Task: estimate the GGA-PBEsol result for Ti2VCu [P42/mmc].
Answer: E_f -0.04 eV per atom

Task: estimate the r²SCAN result for MgSc2InN [P4/mmm].
Answer: E_f -1.07 eV per atom

Task: estimate the r²SCAN result for Fe2SiGe [P4/mmm].
Answer: mean atomic volume 10.9 Å^3/atom

Q: What does AM05 give for InAuPdTi [F-43m, no. 216]?
A: The DOS within ~0.2 eV of E_F is 0.594 states/eV per atom and the average band velocity magnitude at E_F is 4.084 10⁵ m/s.

Q: What does GGA-PBEsol give for NaBr3 [P-1, no. 2] (remark: doubtful: it relaxed to a cell whose proportions differ from the given one's by over 8%)?
A: The E_f is -0.94 eV per atom.

Task: estimate the r²SCAN result for YS2 [C2/m, no. 12].
Answer: lattice parameter a 8.835 Å, cell parameter along the b axis 4.282 Å, cell parameter along the c axis 7.324 Å, density ρ 3.686 g cm⁻³, average nearest-neighbor distance ⟨d_NN⟩ 2.513 Å and mean bond length at the Y site for 7-fold coordination 2.805 Å
As measured, YS2 (phase not stated) has a density of 4.25 g/cm³.

Task: estimate the r2SCAN+rVV10 result for Ge3O4 [P2_1/c, no. 14] (+1.5% strain along the [001] axis, no transverse cell relaxation) (remark: without LO-TO splitting).
Answer: maximum zone-center phonon frequency (no LO-TO splitting) 781 cm⁻¹

Task: estimate the SevenNet-0 (machine-learned potential) result for NbTaBi2O8 [C2, no. 5].
Answer: E_f -2.17 eV per atom

Task: estimate the HSE result for AuRbH2 [R-3m, no. 166].
Answer: calculated E_g (direct) 4.313 eV

Q: What does BEEF-vdW give for Ba4MgZn3Ge4 [I-42m]?
A: The DOS within ~0.4 eV of E_F is 0.196 states/eV per atom.

Task: estimate the PET-OMAD-S (machine-learned potential) result for L12 TiAl3 [Pm-3m].
Answer: mean atomic volume 15.4 Å^3/atom

Task: estimate the r2SCAN+D3(BJ)-ATM result for zinc-blende BP [F-43m, no. 216] (ε_[110] = +2%, uniaxial).
Answer: calculated VBM–CBM gap 1.17 eV
As measured, unstrained BP (adamantine, F-43m) has a band gap of 2.0 eV (300 K).

Task: estimate the HSE result for Cu2LiKBr4 [I222, no. 23].
Answer: calculated E_g (direct) 4.322 eV and directionally averaged hole effective mass (harmonic mean) 1.113 m_e

Q: What does DFT-LDA give for WH [P6_3/mmc, no. 194] ((0001) in-plane biaxial strain of -4.5%, no out-of-plane cell relaxation)?
A: The DOS within ~0.2 eV of E_F is 0.325 states/eV per atom, the average band velocity magnitude at E_F is 5.275 10⁵ m/s, the E_strained − E_unstrained is 92.60 meV atom⁻¹ and the average in-plane stress (tensile positive) is -43.06 GPa.

Q: What does HSE give for FeLuBa2O6 [Fm-3m, no. 225] (remark: not the ground state)?
A: The highest spin moment of any atom is 2.787 Bohr magnetons.

Q: What does GGA-PBEsol give for SrAg2S2 [I41/amd]?
A: The calculated E_g (direct) is 1.886 eV.

Task: estimate the HSE result for Ti2Na2RbCsO6 [Amm2, no. 38].
Answer: calculated VBM–CBM gap 5.29 eV

Q: What does MS-B86bl give for Al2InP3 [I-4m2, no. 119] (under biaxial strain of +2% in the (001) plane)?
A: The mean atomic volume is 22.9 Å^3/atom.

Task: estimate the SCAN+rVV10 result for LiZrRuAs [F-43m].
Answer: directionally averaged hole effective mass (harmonic mean) 0.607 m_e

Task: estimate the PET-OMAD-S (machine-learned potential) result for Al3InP2As2 [P-4m2, no. 115] (ε_[110] = +2%, uniaxial).
Answer: mean atomic volume 22.9 Å^3/atom

Task: estimate the DFT-LDA result for AlB2-type TiB2 [P6/mmm].
Answer: mean atomic volume 8.2 Å^3/atom
Experiment gives it a volume of 8.59 Å³/atom (diffraction).

Task: estimate the AM05 result for InPdTi [Cmcm, no. 63].
Answer: DOS within ~0.2 eV of E_F 0.866 states/eV per atom, spin polarisation of the electronic states near the Fermi level -10.23 % and highest spin moment of any atom 0.325 Bohr magnetons

Q: What does HSE give for GdTaO4 [P2/c] (+2% biaxial strain in the (001) plane, other dimensions held)?
A: The lowest ω_opt(Γ) (< 0 if imaginary) is 89.61 cm⁻¹.

Task: estimate the PET-OMat-S (machine-learned potential) result for FeSi2 [P4/mmm] (remark: without LO-TO splitting).
Answer: maximum zone-center phonon frequency (no LO-TO splitting) 533 cm⁻¹